Computed values

formula  symmetry  case  experiment  method  remark  result
Hf2AuAl  I4/mmm  -  -  PET-MAD-S 1.6 (machine-learned potential)  -  elastic stiffness c44 84.37 GPa; Poisson's ratio (Voigt–Reuss–Hill average) 0.317; longitudinal sound velocity v_l (polycrystalline) 3.967 km/s; isotropic aggregate V_S 2.054 km/s; Debye temperature from elastic wave velocities 259.9 K
FeGa3Ge2Sc3  P-62m  -  -  LAK  -  density of states within about 0.2 eV of the Fermi energy 0.240 states/eV per atom
Al4CuIr2  R-3m  +1% isotropic strain within the (0001) plane  -  rMS-RPBEl  -  density of states within about 0.2 eV of the Fermi energy 0.244 states/eV per atom
Ni7PtSn8  P-3m1  -  -  SG4  -  volume per atom 17.2 Å^3/atom
As4Mg2Sr3  C2/m  -  -  TPSS  doubtful: it includes the strain energy of another functional's geometry  E_f -1.06 eV per atom
Au2CoInPd  P3m1  -  -  DFT-r2SCAN  -  density of states within about 0.4 eV of the Fermi energy 0.466 states/eV per atom; largest atomic spin magnetic moment 2.138 μ_B
Ni2ReRh5  I4/mmm  external pressure of 4 GPa  -  DFT-PBEsol  -  relative change in volume ΔV/V_0 -1.367 %
AuCuPd4Sn2  Pmmm  -  -  DFT-r2SCAN  without LO-TO splitting  highest Γ-point phonon frequency 193 cm^-1
Sr2ScFe3O9  P-3m1  -  -  DFT-PBEsol  -  volume per atom 10.5 Å^3/atom
Al8Ni3Rh3Ru2  P4/mmm  +1% isotropic strain within the (001) plane  -  DFT-r2SCAN  -  calculated energy band gap 0.00 eV
Ge2SSe3Sn2  Cmmm  -  -  PET-OMat-S (machine-learned potential)  without LO-TO splitting  highest Γ-point phonon frequency 185 cm^-1
InPdSn  R3m  same cell size and shape as AgInSn  -  DFT-r2SCAN  -  mean nearest-neighbour distance 2.815 angstrom; mean Pd-site bond distance (CN = 12) 3.079 angstrom
PtAgCuAl  Pmmm  -  -  PET-OMat-S (machine-learned potential)  -  E_f -0.37 eV per atom
ordered Ga0.4Al0.6N  Imm2  -  Ga0.4Al0.6N (alloy, wurtzite, P63mc): band gap = 4.72 eV (film, 295 K, optical transmission)  DFT-HSE06  -  calculated lowest direct band-gap energy E_dir 4.455 eV
SrPbF6  R-3  on the lattice of BaPbF6  -  r²SCAN+D3(BJ)  -  calculated lowest direct band-gap energy E_dir 3.547 eV
HfW2Se8  P-3m1  -  -  HSE06+D3  -  calculated lowest direct band-gap energy E_dir 1.023 eV
CO2  P42/mnm  -  CO2 (solid, Pa-3): Young's modulus = 13.12 GPa (80 K)  r²SCAN+D3(BJ)  -  Hill shear modulus 4.68 GPa; VRH-averaged elastic modulus E 12.02 GPa; elastic stiffness c11 10.70 GPa; elastic stiffness c12 7.87 GPa; elastic stiffness c13 8.26 GPa
ordered Cd0.6Hg0.4S  Imm2  -  -  PET-OMAD-S (machine-learned potential)  -  E_f -0.45 eV per atom
PtW8  I4/mmm  external pressure of 16 GPa  -  DFT-r2SCAN  -  density of states within about 0.2 eV of the Fermi energy 0.719 states/eV per atom
Ir9Pt  P-6m2  -  -  optB88-vdW  -  density of states within about 0.2 eV of the Fermi energy 1.262 states/eV per atom
GaSeTe  P1  -  -  DFT-r2SCAN  -  calculated energy band gap 1.00 eV
chromous chloride  Cmc2_1  -  CrCl2 (orthorhombic, Pnnm): density = 2.878 g/cm³  HSE06+D3  not the ground state  ρ 2.871 g/cm³; mean nearest-neighbour distance 2.387 angstrom; cell length a 3.465 angstrom; cell parameter along the b axis 7.069 angstrom; c lattice constant 11.61 angstrom; mean Cl-site bond distance (CN = 2) 2.387 angstrom
B2FePd  Imma  -  -  DFT-PBEsol  -  E_f -0.19 eV per atom
C3NH5I  -  sheet, on the lattice of C3NH5Br  -  HSEsol  -  calculated energy band gap 4.72 eV